Calculated properties

| crystal | space group | system | method | remark | result | expt. |
|---|---|---|---|---|---|---|
| ordered Cu2GeSe1.5S1.5 | Pmm2 | Pmm2 order with 56% unlike pairs | r²SCAN | - | volume 20 Å^3/atom | - |
| intermetallic AlW4Mo5 | P4/mmm | - | GGA-PBEsol | - | volume 15 Å^3/atom | - |
| ordered GaP0.875Sb0.125 | I-42m | +1.6% biaxial strain in the (001) plane | GGA-PBEsol | - | electron effective mass 0.14 m_0 | - |
| copper(III) fluoride (CuF3) | C2/m | +4.5% shear strain between [010] and [001] | SOGGA11-X | - | k at 589 nm 0.000 | - |
| lead gallium fluoride (PbGaF5) | C2/c | - | LDA | doubtful: it includes the strain energy of another functional's geometry | enthalpy of formation -2.7 eV atom⁻¹ | - |
| C10H8Br2Fe | P21 | at 3 GPa | HSE06+D3(BJ) | without LO-TO splitting | ω_max(Γ) 3313 cm-1 | C10H8Br2Fe (P21) at ambient pressure: highest zone-centre phonon = 3110 cm⁻¹ (powder, 295 K, FTIR in KBr pellet) |
| Os2BC3 | Fmm2 | - | LDA | doubtful: it includes the strain energy of another functional's geometry | enthalpy of formation 0.6 eV atom⁻¹ | - |
| mercury tungstate (HgWO4) | Cmcm | - | TASK | - | electron effective mass 0.50 m_0 | - |